In experiments on WS2 (R3m), the volume is 17.74 Å³/atom (diffraction). According to SevenNet-l3i5+D3(BJ) (machine-learned potential), 3R-WS2 (R3m) has a volume of 17.3 Å³ per atom.
According to PBE0@PBE, a (11-20)-oriented film of Br2CsK (around 7 angstroms thick, outermost cesium swapped out for thallium) has a theoretical band gap of 5.10 eV.
According to PBEsol, a Pb(Ti) center (site 3 of 3) in HfN6Ti5 (P2/m) (dopant: Pb, 20%) has a density of states within about 0.4 eV of the Fermi level of 0.344 states/eV per atom.
According to PBEsol, a (110)-oriented surface of rutile O2Rh (12.7 Å slab) has a surface energy of 1.40 J/m².
According to PBEsol, a Pd(Ni) center (site 2 of 3) in Al2Cu3Ni3 (P-4m2) (substituted fraction x = 1/12) has a substitution energy of -0.24 eV.
According to r²SCAN+D3(BJ), a sheet of AsSbSe2Te (R3m) (1 layer) has a theoretical smallest direct gap of 0.991 eV.
According to PBE, Sn substituting for Cd (site 1 of 2) in MgCd2Zn2O5 (R3m) (1 in 6) has a lattice constant a of 3.379 Å, a lattice constant c of 42.96 Å, a mean distance from the doped site to its 4 nearest neighbours of 2.156 Å and a change in volume per atom of 0.516 %.
At the r2SCAN level, CdHgIr2O6 (Amm2) (remark: doubtful: it includes the strain energy of another functional's geometry) shows an energy of mixing from CdIrO3 and HgIrO3 in the Cmcm structure of 3.947 meV/atom.
Measurements on bulk GaSe (ε, P-6m2) find a smallest direct gap of 2.03 eV (single crystal, 300 K, from excitonic lineshape fit to absorption edge, E perpendicular to c, optical absorption). According to HSE06@PBE, a free-standing 2D crystal of GaSe (P-6m2) (4L) has a theoretical smallest direct gap of 1.792 eV.
According to PBEsol, a (100)-oriented surface of InN2Sc (C2/m) (13.7 Å slab) has an ionization potential of 4.20 eV.
According to PBE, MnCoSn2O6 (R3) (remark: not the ground state) has a largest spin moment on one atom of 3.945 μB.
At the PET-OMat-S (machine-learned potential) level, BCTi2 (P2_1/m) (remark: without LO-TO splitting) shows a highest zone-center phonon frequency of 745 cm⁻¹.
According to r2SCAN, a neutral N interstitial in Fe2Ni (I4/mmm) (27-atom cell) has a density of states within about 0.4 eV of the Fermi level of 0.638 states/eV per atom, a spin polarisation near the Fermi level of -50.33 %, a net spin moment of the cell of 54.65 μB and a largest spin moment on one atom of 2.922 μB.
According to PBE, a Sb(Se) center (site 2 of 2) in Cd2Se3TeZn2 (Pmm2) (substituted fraction x = 1/12) has a substitution energy of 2.18 eV.
When InP (F-43m) is measured, the surface energy is 0.86 J/m² (single crystal, (110) face, indentation bend fracture). At the Vashishta (force field) level, a (11-20)-oriented surface of wurtzite InP (P6_3mc) (10.4 Å slab) shows a surface energy of 0.52 J/m².
At the PBE0@PBE level, AlGa2InO6 (R3) shows a theoretical band gap of 5.09 eV.
According to PBE+D3(BJ), an As(Se) center (site 1 of 3) in MoSe3Te5W3 (Pm) (substituted fraction x = 1/6) has a density of states within about 0.4 eV of the Fermi level of 0.321 states/eV per atom.
According to PBEsol, a Si(Cr)[0] center in a sheet of CrSiTe3 (calculated in a cell of 30 atoms) has a work function of 4.49 eV.
According to PBEsol, the (100) surface of Cs3BrI2 (Cmmm) (6.3 Å film) has a theoretical smallest direct gap of 3.434 eV.
According to LDA, InN5Sc3Y (Cm) has a volume of 11.8 Å³ per atom.
In experiments on O2Si (P42/mnm), the formation enthalpy is -874.4 kJ/mol (stishovite, 298 K). According to r²SCAN+D3(BJ), stishovite (O2Si) (P4_2/mnm) has a formation energy of -2.94 eV per atom.
At the PBEsol level, GePd2Si (P2_1) shows a volume of 14.9 Å³ per atom.
According to PBEsol, a Zn(Mn) center in gamma-HMnO2 (P2_1/c) (dopant: Zn, 25%) (remark: not the ground state) has a lattice constant a of 5.219 Å, a lattice constant b of 4.926 Å, a lattice constant c of 5.227 Å, a mean distance from the doped site to its 6 nearest neighbours of 2.096 Å and a change in volume per atom of -5.526 %.
According to PET-OMat-S (machine-learned potential), a neutral S interstitial in LaMo6S8 (R-3) (30-atom cell, from the pure elements) has a formation energy of 1.91 eV.